Relaxed structures from a DFT study of AlAs (F-43m) with Sn on 3.12% of the Al sites (6.8×10²⁰ cm⁻³); periodic array of neutral dopants, at the undoped r2SCAN lattice

They can include metastable forms, forms that only their symmetry keeps from distorting, and reference structures, such as a clean host or a free molecule. Many lattices were held, and may come from another functional.

A doped cell (31 Al, 32 As and 1 Sn atoms), relaxed in r2SCAN on the undoped crystal's lattice:
64
Lattice="11.3574 0 0 0 11.3574 0 0 0 11.3574" pbc="T T T"
Sn 0 0 0
Al 5.679 0 0
Al 8.483 2.874 0.016
Al 0 5.679 0
Al 5.679 5.679 0
Al 2.874 8.483 0.016
As 7.094 1.42 1.42
As 4.27 4.27 1.426
As 9.938 4.263 1.42
As 1.42 7.094 1.42
As 7.087 7.087 1.426
As 4.263 9.938 1.42
As 1.516 1.516 1.516
As 9.841 9.841 1.516
Al 5.68 2.842 2.842
Al 2.842 5.68 2.842
Al 8.515 5.678 2.842
Al 5.678 8.515 2.842
Al 8.483 0.016 2.874
Al 11.341 2.874 2.874
Al 0.016 8.483 2.874
Al 2.874 11.341 2.874
As 4.27 1.426 4.27
As 9.938 1.42 4.263
As 1.426 4.27 4.27
As 7.098 4.259 4.259
As 4.259 7.098 4.259
As 9.931 7.087 4.27
As 1.42 9.938 4.263
As 7.087 9.931 4.27
Al 0 0 5.679
Al 5.679 0 5.679
Al 2.842 2.842 5.68
Al 8.515 2.842 5.678
Al 0 5.679 5.679
Al 5.679 5.679 5.679
Al 2.842 8.515 5.678
Al 8.515 8.515 5.68
As 1.42 1.42 7.094
As 7.087 1.426 7.087
As 4.259 4.259 7.098
As 9.931 4.27 7.087
As 1.426 7.087 7.087
As 7.098 7.098 7.098
As 4.27 9.931 7.087
As 9.938 9.938 7.094
Al 2.874 0.016 8.483
Al 5.678 2.842 8.515
Al 0.016 2.874 8.483
Al 2.842 5.678 8.515
Al 8.515 5.68 8.515
Al 5.68 8.515 8.515
Al 11.341 8.483 8.483
Al 8.483 11.341 8.483
As 9.841 1.516 9.841
As 1.516 9.841 9.841
As 4.263 1.42 9.938
As 1.42 4.263 9.938
As 7.087 4.27 9.931
As 4.27 7.087 9.931
As 9.938 7.094 9.938
As 7.094 9.938 9.938
Al 2.874 2.874 11.341
Al 8.483 8.483 11.341
